First-principles data

## siderite (iron carbonate), +1.6% biaxial strain parallel to (0001)
DFT-PBE results
volume per atom: 10 Å³ per atom
measured: unstrained FeCO3 (R-3c): volume 9.76 Å³/atom (diffraction)

## TiNb (Cmmm, no. 65)
DFT (LDA) results
volume per atom: 16 Å³ per atom

## ordered MoS<sub>0.75</sub>Te<sub>1.25</sub> (Cm, no. 8)
rev-vdW-DF2 results
volume per atom: 23 Å³ per atom

## LiZrNbAg (Pmm2, no. 25), -1% biaxial strain parallel to (100)
PBEsol+D3(BJ)-ATM results
volume per atom: 17 Å³ per atom

## LiInTe<sub>2</sub> (lithium indium telluride) (R3m, no. 160)
DFT-r2SCAN results
volume per atom: 33 Å³ per atom

## Cs<sub>2</sub>FeS<sub>2</sub>O<sub>8</sub> (R-3m, no. 166)
PBE+U results
volume per atom: 17 Å³ per atom

## TaSbO<sub>5</sub> (Pm, no. 6), under an applied pressure of 6 GPa
DFT-r2SCAN results
volume per atom: 13 Å³ per atom

## AlGaZnO<sub>4</sub> (R3m, no. 160)
DFT-PBEsol results
volume per atom: 10 Å³ per atom